According to PBEsol, NbIn₃O₄ (Imm2) has a total (electronic + ionic) dielectric constant of 24.4.
At the r2SCAN level, NbSrNO₂ (P4mm) (+3% [100]/[001] shear strain) shows a total (electronic + ionic) dielectric constant of 23.1.
At the r²SCAN+D4 level, Rb₂Ca₂SbBi (P4mm) (+3% [100] uniaxial strain, lateral dimensions fixed) shows a total (electronic + ionic) dielectric constant of 11.5.
At the r2SCAN level, LaNa₂CsCl₆ (R3) (lattice fixed to that of CsNa₂YCl₆) shows a total (electronic + ionic) dielectric constant of 5.9.
At the r2SCAN level, KHS (I4/m) shows a total (electronic + ionic) dielectric constant of 8.0.
According to PBEsol, gamma-dimagnesium silicate (-3.6% isotropic strain within the (001) plane) has a total (electronic + ionic) dielectric constant of 7.7. Experiment gives unstrained Mg2SiO4 (forsterite, Pnma) a static permittivity of 6.22 (298 K, at 1 MHz).
According to PBEsol, ScNa₂SbS₄ (P2/m) has a total (electronic + ionic) dielectric constant of 26.5.
At the r2SCAN level, orthorhombic lanthanum orthotantalate shows a total (electronic + ionic) dielectric constant of 47.1. As measured, LaTaO4 (monoclinic P21/c) has a static permittivity of 21.2 (ceramic, 300 K, infrared reflectivity fit).